{"formula": "ordered CeSi0.5Ge0.5", "sg": "Pmn21", "xc": "DFT (LDA)", "formation energy [eV per atom]": -0.60}
{"formula": "Al3AsSb2", "sg": "P3m1", "xc": "DFT-PBEsol", "volume [Å³ per atom]": 27.0}
{"formula": "In2Ga4ScAlS12", "sg": "P1", "xc": "MACE-MPA-0 (machine-learned potential)", "remark": "doubtful: it relaxed to a cell whose proportions differ from the given one's by over 8%", "formation energy [eV per atom]": -0.75}
{"formula": "MnPtAgPb", "sg": "F-43m", "xc": "r²SCAN+rVV10", "density of states within about 0.2 eV of the Fermi level [states/eV per atom]": 0.334, "mean Fermi velocity [10⁵ m/s]": 7.621, "spin polarisation near the Fermi level [%]": -15.29, "largest spin moment on one atom [μB]": 4.203}
{"formula": "TiWO5", "sg": "Amm2", "xc": "PBEsol+U", "density of states within about 0.2 eV of the Fermi level [states/eV per atom]": 0.085}
{"formula": "AgBeP", "sg": "P4/nmm", "xc": "PET-OMat-S (machine-learned potential)", "remark": "without LO-TO splitting", "highest zone-center phonon [cm⁻¹]": 543}
{"formula": "L11 NiCu", "xc": "WC", "remark": "doubtful", "density of states within about 0.2 eV of the Fermi level [states/eV per atom]": 0.833, "spin polarisation near the Fermi level [%]": -28.54, "largest spin moment on one atom [μB]": 0.210}
{"formula": "Ti2Mo2CN", "sg": "I-4m2", "xc": "DFT (r2SCAN)", "formation energy [eV per atom]": -0.66}
{"formula": "Ag3Zn2", "sg": "R-3m", "xc": "PET-MAD-S 1.6 (machine-learned potential)", "elastic constant C44 [GPa]": 20.49, "Poisson's ratio (Hill average)": 0.370, "longitudinal speed of sound in a polycrystal [km/s]": 3.589, "transverse speed of sound in a polycrystal [km/s]": 1.628, "elastic Debye temperature [K]": 215.8}
{"formula": "w-BN", "sg": "P63mc", "xc": "GW (G₀W₀@PBEsol)", "calculated smallest direct gap [eV]": 10.18, "measured": "BN (hexagonal (layered), P63/mmc): smallest direct gap 6.42 eV (film, 300 K, photocurrent excitation spectroscopy)"}
{"formula": "CoAg2Al", "sg": "R-3m", "xc": "PET-OMat-S (machine-learned potential)", "formation energy [eV per atom]": 0.22}
{"formula": "InGa2Al2As5", "sg": "Cm", "case": "-1% biaxial strain in the (001) plane", "xc": "HSE06@PBE", "calculated band gap [eV]": 1.55}
{"formula": "ordered YTa0.5Nb0.5O4", "sg": "C2", "case": "-0.75% [001] uniaxial strain", "xc": "DFT-PBEsol", "longest distance from O to its first shell of neighbours [Å]": 1.940, "mean transverse strain [%]": 0.245}
{"formula": "t-HfO2", "case": "+2% [001] uniaxial strain", "xc": "DFT-PBE", "remark": "without LO-TO splitting", "highest zone-center phonon [cm⁻¹]": 660, "measured": "unstrained HfO2 (P21/c): highest zone-centre phonon 773 cm⁻¹ (Raman scattering)"}
{"formula": "ScBiO4", "sg": "I-4", "xc": "DFT (r2SCAN)", "remark": "doubtful", "electron effective mass [electron masses]": 2.78}
{"formula": "HfGeO4", "sg": "P-421m", "xc": "SevenNet-0 (machine-learned potential)", "bulk modulus [GPa]": 197, "measured": "HfGeO4 (I41/a): bulk modulus 242 GPa (high-pressure angle-dispersive powder X-ray diffraction)"}